According to r2SCAN, hexagonal Mg2Pt (P6222, #180) (-1% biaxial strain in the (10-10) plane) has a calculated E_g of 0.00 eV. At the MACE-MPA-0 (machine-learned potential) level, orthorhombic Sn2GePb5 (Pmm2, #25) (+1% biaxial strain in the (001) plane) shows a V/N of 38.3 Å3/atom. According to RPBE, tetragonal TiCo2Al (P4/mmm, #123) (-3% uniaxial strain along [001]) has a net spin moment of 0.24 Bohr magnetons per atom. In experiments on unstrained TiCo2Al (Fm-3m), the saturation moment per atom is 0.185 μB. At the SevenNet-l3i5 (machine-learned potential) level, tetragonal RuCo2PtSi8 (P4/mmm, #123) (remark: doubtful: it relaxed to a cell whose proportions differ from the given one's by over 8%) shows a V/N of 14.1 Å3/atom. According to LAK, cubic Cs2RbAsBr6 (Fm-3m, #225) has a hole effective mass m_h* harmonically averaged over directions of 1.139 m0. At the LDA level, hexagonal GePbC2 (P-6m2, #187) shows a calculated E_g of 0.61 eV. At the r2SCAN+rVV10 level, BaTiO3 (Pm-3m) (on the lattice of SrTiO3) shows a shear modulus (VRH average) of 147.5 GPa, a polycrystalline Young's modulus (Hill) of 368.8 GPa, a c11 of 434.2 GPa, a c12 of 152.2 GPa and a c44 of 152.0 GPa. Experiment gives unstrained BaTiO3 (cubic, Pm-3m) a Young's modulus of 120 GPa (ceramic, above Tc), a C11 of 214 GPa, a C12 of 140 GPa and a C44 of 108 GPa (single crystal, paraelectric phase). Experiment gives unstrained BaTiO3 (tetragonal, P4mm) a shear modulus of 67 GPa (293 K, polycrystal average from single-crystal data). According to r2SCAN, Ag (silver) has a bulk elastic modulus of 105 GPa. Measurements on it find a bulk modulus of 101 GPa (fcc, 298 K). According to PBE, monoclinic LiAsSe2 (Cm, #8) (remark: doubtful: it includes the strain energy of another functional's geometry) has a formation enthalpy of -0.54 eV atom⁻¹. At the RPBE level, Nb2WMo (Pmm2) (at 16 GPa) shows a calculated E_g of 0.00 eV. According to LDA, CuAlCl2Br2 (Cm) (+1% uniaxial strain along [010]) has an effective mass of electrons of 0.36 m0. According to PET-OMat-S (machine-learned potential), InGeSbTe4 (I-4m2) has a V/N of 31.8 Å3/atom.